DFT results

- ZnNi₉O₁₀ [P1̄]: hybrid DFT (HSE06) elastic modulus E at the HSE06 level 267 GPa, shear modulus calculated with the HSE06 hybrid functional 104 GPa, K_HSE06 209 GPa, acoustic impedance Z 48.71 MRayl
- Gd₃ScO₆ [Ia3̄]: hybrid DFT (HSE06) elastic modulus E at the HSE06 level 169 GPa, shear modulus calculated with the HSE06 hybrid functional 65 GPa, bulk modulus (K) 145.8 GPa
- scheelite-type ZrGeO₄: hybrid DFT (HSE06) elastic modulus E at the HSE06 level 260 GPa, elastic shear modulus 99 GPa, bulk modulus (K) 231 GPa, lowest shear modulus over all planes and directions 79.7 GPa, amorphous-limit thermal conductivity 1.847 W/(m K); vs experiment: bulk modulus = 238 GPa (high-pressure angle-dispersive powder X-ray diffraction)
- CoCrO₄ [Cmcm]: hybrid DFT (HSE06) elastic modulus E at the HSE06 level 112 GPa, shear modulus calculated with the HSE06 hybrid functional 44 GPa, K_HSE06 76 GPa, specific modulus of elasticity 27.8 GPa cm³/g
- Rb₂Cu₂Cl₅ [Pnma]: hybrid DFT (HSE06) elastic modulus E at the HSE06 level 10 GPa, shear modulus calculated with the HSE06 hybrid functional 4 GPa, bulk modulus (K) 4.63 GPa
- Na₂Te₂ [P6₃/mmc]: hybrid DFT (HSE06) elastic modulus E at the HSE06 level 22 GPa, elastic shear modulus 8.4 GPa, K_HSE06 19 GPa, polycrystalline Poisson's ratio 0.305
- Ba4OF6 [P42/nmc]: hybrid DFT (HSE06) elastic modulus E at the HSE06 level 57 GPa, shear modulus calculated with the HSE06 hybrid functional 22 GPa, K_HSE06 54 GPa, specific modulus of elasticity 12.1 GPa cm³/g
- Magnéli phase V₇O₁₃: hybrid DFT (HSE06) elastic modulus E at the HSE06 level 254 GPa, shear modulus calculated with the HSE06 hybrid functional 99 GPa, bulk modulus (K) 194.3 GPa
- La₃FeO₆ [Cmc2₁]: hybrid DFT (HSE06) elastic modulus E at the HSE06 level 128 GPa, elastic shear modulus 49 GPa, bulk modulus (K) 121.6 GPa, lowest shear modulus over all planes and directions 35.9 GPa
- RbIn5S8 [C2/m]: hybrid DFT (HSE06) elastic modulus E at the HSE06 level 46 GPa, elastic shear modulus 18 GPa, bulk modulus (K) 40 GPa, lowest shear modulus over all planes and directions 9.8 GPa, minimum Poisson's ratio over all directions 0.062
- AgBi3S5 [C2/m]: hybrid DFT (HSE06) elastic modulus E at the HSE06 level 31 GPa, elastic shear modulus 11 GPa, bulk modulus (K) 38 GPa, lowest shear modulus over all planes and directions 1.5 GPa, ratio of minimum linear compressibility to volume compressibility 12.0 %
- orthorhombic perovskite ScVO₃: hybrid DFT (HSE06) elastic modulus E at the HSE06 level 207 GPa, elastic shear modulus 77.8 GPa, K_HSE06 207 GPa, polycrystalline Poisson's ratio 0.333
- hexagonal FeInO₃: hybrid DFT (HSE06) elastic modulus E at the HSE06 level 205 GPa, shear modulus calculated with the HSE06 hybrid functional 77 GPa, K_HSE06 191 GPa, specific modulus of elasticity 33.1 GPa cm³/g
- GdInO3 [P63cm]: hybrid DFT (HSE06) elastic modulus E at the HSE06 level 169 GPa, elastic shear modulus 64.3 GPa, bulk modulus (K) 154 GPa, lowest shear modulus over all planes and directions 56.6 GPa
- HfSiO4 [I41/amd]: hybrid DFT (HSE06) elastic modulus E at the HSE06 level 294 GPa, shear modulus calculated with the HSE06 hybrid functional 114 GPa, K_HSE06 235 GPa, specific modulus of elasticity 42.3 GPa cm³/g; vs experiment: Young's modulus = 297 GPa (powder, nanoindentation)
- BaSn3O4 [P-62c]: hybrid DFT (HSE06) elastic modulus E at the HSE06 level 54 GPa, elastic shear modulus 21 GPa, bulk modulus (K) 38 GPa, Debye temperature 234.1 K
- LaNd3O6 [R-3]: hybrid DFT (HSE06) elastic modulus E at the HSE06 level 134 GPa, shear modulus calculated with the HSE06 hybrid functional 51 GPa, bulk modulus (K) 127.3 GPa